Crystal, Symmetry, Functional, Result, experimental value
CsSrI3, Pm-3m, SevenNet-0+D3(BJ) (machine-learned potential), shear modulus (Hill average) 4.77 GPa; Young's modulus (Hill average) 12.87 GPa; elastic constant C11 32.96 GPa; elastic constant C12 4.58 GPa; elastic constant C44 1.81 GPa; Poisson's ratio (Hill average) 0.347, -
alpha-GeS, -, rVV10, shear modulus (Hill average) 19.57 GPa; Young's modulus (Hill average) 48.59 GPa; Poisson's ratio (Hill average) 0.241, -
HfPtS4, P2/m, PET-MAD-S 1.6+D3(BJ) (machine-learned potential), shear modulus (Hill average) 24.53 GPa; Young's modulus (Hill average) 61.00 GPa; Poisson's ratio (Hill average) 0.243, -
Ti2PtCu, P4/mmm, SevenNet-l3i5 (machine-learned potential), shear modulus (Hill average) 19.41 GPa; Young's modulus (Hill average) 55.89 GPa; elastic constant C11 155.2 GPa; elastic constant C12 154.2 GPa; elastic constant C13 145.6 GPa; elastic constant C33 186.8 GPa, -
CuAu-ordered InGaSb2, -, MACE-MPA-0 (machine-learned potential), shear modulus (Hill average) 21.03 GPa; Young's modulus (Hill average) 54.60 GPa; elastic constant C11 78.92 GPa; elastic constant C12 18.05 GPa; elastic constant C13 37.15 GPa; elastic constant C33 63.53 GPa, -
CePdSn, F-43m, MACE-MPA-0 (machine-learned potential), shear modulus (Hill average) 31.74 GPa; Young's modulus (Hill average) 83.64 GPa; elastic constant C11 135.0 GPa; elastic constant C12 47.29 GPa; elastic constant C44 25.51 GPa; Poisson's ratio (Hill average) 0.318, -
Mg3VN3, Cmcm, PET-OMAD-S (machine-learned potential), shear modulus (Hill average) 68.48 GPa; Young's modulus (Hill average) 171.4 GPa; Poisson's ratio (Hill average) 0.251; longitudinal speed of sound in a polycrystal 7.846 km/s; transverse speed of sound in a polycrystal 4.523 km/s; elastic Debye temperature 657.6 K, -
Zn4SSeTe2, P-42m, PET-OMat-S+D3(BJ) (machine-learned potential), shear modulus (Hill average) 24.52 GPa; Young's modulus (Hill average) 64.18 GPa; elastic constant C11 76.17 GPa; elastic constant C12 47.46 GPa; elastic constant C13 45.29 GPa; elastic constant C33 75.57 GPa, -
ScInGa2S6, R3, SevenNet-0 (machine-learned potential), shear modulus (Hill average) 21.05 GPa; Young's modulus (Hill average) 57.70 GPa; elastic constant C11 114.3 GPa; elastic constant C12 69.69 GPa; elastic constant C13 50.48 GPa; elastic constant C33 104.7 GPa, -
LiSrN, P42/mmc, PET-MAD-S 1.6 (machine-learned potential), shear modulus (Hill average) 30.98 GPa; Young's modulus (Hill average) 78.34 GPa; elastic constant C11 115.1 GPa; elastic constant C12 19.23 GPa; elastic constant C13 30.69 GPa; elastic constant C33 107.1 GPa, -
cubic CsPbBr3, Pm-3m, r2SCAN, shear modulus (Hill average) 9.21 GPa; Young's modulus (Hill average) 24.14 GPa; elastic constant C11 50.12 GPa; elastic constant C12 6.77 GPa; elastic constant C44 4.75 GPa, "C44 2.45 GPa (at 420 K, by inelastic neutron scattering, on a single crystal); CsPbBr3 (Pnma): Young's modulus 15.8 GPa"
InGa2P3, I-4m2, PBEsol, shear modulus (Hill average) 43.91 GPa; Young's modulus (Hill average) 110.9 GPa; elastic constant C11 144.6 GPa; elastic constant C12 30.18 GPa; elastic constant C13 57.83 GPa, -
SrMgS2, P4/mmm, MACE-MPA-0 (machine-learned potential), shear modulus (Hill average) 36.07 GPa; Young's modulus (Hill average) 89.16 GPa; elastic constant C11 104.8 GPa; elastic constant C12 32.44 GPa; elastic constant C13 28.80 GPa; elastic constant C33 117.1 GPa, -
TaNb3C4, P-6m2, PET-OMAD-S (machine-learned potential), shear modulus (Hill average) 77.07 GPa; Young's modulus (Hill average) 208.3 GPa, -
InGa2AlSb4, Cm, PET-OMat-S (machine-learned potential), shear modulus (Hill average) 23.92 GPa; Young's modulus (Hill average) 60.29 GPa; Poisson's ratio (Hill average) 0.260; Vickers hardness (empirical estimate) 3.611 GPa; longitudinal speed of sound in a polycrystal 3.829 km/s; transverse speed of sound in a polycrystal 2.180 km/s, -
MnFePd6, Fm-3m, PET-OMat-S (machine-learned potential), shear modulus (Hill average) 60.71 GPa; Young's modulus (Hill average) 160.9 GPa; elastic constant C11 197.5 GPa; elastic constant C12 130.8 GPa; elastic constant C44 90.64 GPa; Poisson's ratio (Hill average) 0.325, -